Calculated properties

Sn2Au2Sr (space group I4/mmm, No. 139); MACE-MPA-0 (machine-learned potential); min. optical phonon freq. at Γ (imag. as negative): 31.89 cm⁻¹
Cu3Li2KP2 (space group R-3m, No. 166); PET-OMAD-S (machine-learned potential); min. optical phonon freq. at Γ (imag. as negative): 67.11 cm⁻¹
Sn2PtNi (space group P-3m1, No. 164), lattice parameters set to NiPtBi2 values; hybrid DFT (HSE06); electronic density of states near the Fermi level (within about 0.2 eV): 0.374 states/eV per atom; average electron speed at the Fermi level: 10.39 10⁵ m/s
Hg2ZnTe3 (space group I212121, No. 24); mBEEF; electronic density of states near the Fermi level (within about 0.4 eV): 0.068 states/eV per atom
CoPS (space group Pmn21, No. 31), uniaxial strain ∥ [100]: -1%; DFT (r2SCAN); computed band gap Eg: 0.3 eV; vs measured: unstrained CoPS (pyrite-type derivative, tetragonal): band gap = 0.4 eV (298 K)
Y6SbAs3Se2 (space group C2, No. 5); DFT (r2SCAN); electronic density of states near the Fermi level (within about 0.4 eV): 0.286 states/eV per atom; highest zone-center phonon frequency of the computed cell: 216.4 cm⁻¹; energy relative to the composition-weighted average of Y3Sb2Se and Y3As2Se in their Immm forms: 11.40 meV/atom
SrPb3S4 (space group R-3m); DFT-PBEsol (remark: without LO-TO splitting); top zone-centre optical mode: 245 cm⁻¹
TiNaKRbOF5 (space group Imm2, No. 44); hybrid DFT (HSE06); volume per atom: 15 Å³ per atom
SnCdSeO6 (space group P312, No. 149); LDA+U; min. optical phonon freq. at Γ (imag. as negative): 102.5 cm⁻¹; average ε∞: 4.513; static refractive index n(0) averaged over directions: 2.124
Sn2AgSc (space group P4/mmm, No. 123); hybrid DFT (HSE06); computed band gap Eg: 0.0 eV
VN2F4 (space group P-1, No. 2); DFT-PBEsol (remark: doubtful); direction-averaged hole mass mh (harmonic mean): 6.790 mₑ
MnLiCsTe2 (space group I-4m2, No. 119), (001) plane strained biaxially by +1.6%, remaining dimensions unchanged; HSEsol (remark: not the ground state; without LO-TO splitting); top zone-centre optical mode: 307 cm⁻¹
ordered Sn0.4Si0.1Ge0.5 (space group Imm2, No. 44); DFT (r2SCAN); volume per atom: 27 Å³ per atom
VRuIrGa (space group F-43m), at 4.5 GPa; hybrid DFT (HSE06); computed band gap Eg: 0.0 eV
ZrV2Mg2 (space group I4/mmm, No. 139); PET-OMAD-S (machine-learned potential) (remark: not the ground state); elastic tensor component C11: 161.4 GPa; elastic tensor component C12: 26.58 GPa; elastic tensor component C13: 49.56 GPa; elastic tensor component C33: 134.7 GPa; elastic tensor component C44: 34.58 GPa
InNiZnSc (space group F-43m, No. 216); MACE-MPA-0 (machine-learned potential); volume per atom: 17 Å³ per atom
Ag2YSr (space group P4/mmm, No. 123); DFT-PBEsol; E_form: -0.3 eV per atom
YBiO2I2 (space group P4mm), +1% biaxial strain in the (001) plane; HSE06+D3(BJ) (remark: without LO-TO splitting); top zone-centre optical mode: 480 cm⁻¹
CrMo2Ir6Zn3 (space group Cmmm); LDA (VWN) (remark: doubtful: it includes the strain energy of another functional's geometry); energy relative to the composition-weighted average of MoIr2Zn and CrIr2Zn in their P4/mmm forms: 9.459 meV/atom
Pt2Fe (space group Immm, No. 71); DFT (r2SCAN); volume per atom: 14 Å³ per atom
ZnPbS2 (space group Pmn21, No. 31); r2SCAN+SOC; direction-averaged hole mass mh (harmonic mean): 0.924 mₑ
BaCrF6 (space group R-3m); CHGNet 0.3.0 (machine-learned potential) (remark: without LO-TO splitting); top zone-centre optical mode: 438 cm⁻¹
WV3C4 (space group P-6m2); AM05; E_form: -0.1 eV per atom
AuBa2 (space group P-3m1, No. 164); DFT (r2SCAN); electronic density of states near the Fermi level (within about 0.2 eV): 0.827 states/eV per atom; average electron speed at the Fermi level: 4.299 10⁵ m/s
AgIn2Sn2 (space group Fmm2); hybrid DFT (HSE06); computed band gap Eg: 0.0 eV
LuSbBr6 (space group C2); HSE06+D3; volume per atom: 35 Å³ per atom
CsYSe2 (space group R3m); DFT (r2SCAN); E_form: -2.0 eV per atom
NbSi5C6 (space group P3m1, No. 156); DFT (r2SCAN); E_form: -0.2 eV per atom
ZnNiRuSc (space group Pmmm, No. 47); PBEsol+DMFT; largest long-lived d-shell local moment in the paramagnetic state: 0.113 μB; largest instantaneous d-shell magnetic moment: 1.392 μB; quasiparticle mass enhancement factor m*/mb: 1.190
zinc-blende ZnTe, uniaxial strain ∥ [111]: +0.8%; DFT (LDA); volume per atom: 28 Å³ per atom; vs measured: unstrained ZnTe (F-43m): volume = 28.22 Å³/atom (diffraction)
IrTaSi (space group F-43m, No. 216); DFT-PBEsol; static refractive index n(0) averaged over directions: 4.209; ne − no: 0.000
Ni3ZnY2 (space group R-3m, No. 166); DFT-PBEsol; unit-cell edge length a: 5.175 Å; c: 12.07 Å; theoretical density: 7.462 g/cc; average nearest-neighbour interatomic distance: 2.645 Å